Simulation summary

Compound	Space group	System	Theory	Atomic volume [Å^3/atom]	experiment
Zn2Hf3Ta2O13	P1	-	HSE06 hybrid DFT	10.9	-
K2BaAs2	P42/mnm	-	r2SCAN+rVV10	33.5	-
Rb3NiF5	P4/mmm	-	r2SCAN+U	17.8	-
Sr2GeO4	Fddd	-	DFT (PBE)	16.5	-
Pd2Se3S	P21	-	r2SCAN+rVV10	21.2	-
ScPdZn	Cmcm	-	r2SCAN meta-GGA	17.1	-
Y3TiSb5	P63/mcm	-	r2SCAN+rVV10	25.0	-
Be4BO4N	R3m	-	DFT (PBE)	6.8	-
cubic antiperovskite Ba3SnO	-	-	HSE06 hybrid DFT	32.6	volume = 32.34 Å³/atom (diffraction)
Li2AlMoO4	P2/c	-	r2SCAN+U	9.1	-
Rb2Pd3S4	P6222	-	HSEsol	24.3	-
CdNi4Mn7F24	P312	-	r2SCAN+U	12.4	-
ThPb	I41/amd	-	r2SCAN meta-GGA	30.8	volume = 29.15 Å³/atom (diffraction)
CrGeO3(OH)	Pm	-	r2SCAN+U	8.5	-
Mg4CdPb	Amm2	-	r2SCAN meta-GGA	23.0	-
KAgS	Fddd	-	r2SCAN+rVV10	28.0	-
graphite (C)	P63/mmc	-	r2SCAN+D3	8.8	volume = 8.82 Å³/atom (diffraction)
Th(PO4)F	P21/c	-	r2SCAN meta-GGA	13.2	-
K5Co2Fe3O10	I-42d	-	r2SCAN+U	15.3	-
LiRhV2O6	Pnnm	-	r2SCAN meta-GGA	9.4	-
WO2	P21	-	r2SCAN meta-GGA	10.9	WO2 (P21/c): volume = 11.09 Å³/atom (diffraction)
PtO2	P-31m	-	HSE06+D3	10.3	-
KBaTe4	I422	-	r2SCAN meta-GGA	39.0	-
skutterudite CeFe4As12	-	-	r2SCAN meta-GGA	16.6	-
YScAl2O6	C2/c	ISPIN = 1	DFT (PBE)	12.0	-
NbC	P-6m2	-	r2SCAN meta-GGA	11.7	NbC (Fm-3m): volume = 11.16 Å³/atom (diffraction)
RbBaBi	Pnma	-	r2SCAN meta-GGA	48.0	-
GaHCl2	P-1	-	r2SCAN+rVV10	21.6	GaHCl2 (C2/c): volume = 22.85 Å³/atom (143 K, diffraction)
Cs3Co2O5	C2/m	-	r2SCAN+U	20.8	-
NaBiF6	R-3	-	DFT (PBE)	18.9	volume = 16.36 Å³/atom (diffraction)
V6S5Cl2	Cm	-	r2SCAN meta-GGA	17.3	-
VClF2	Cc	-	r2SCAN+U	16.3	-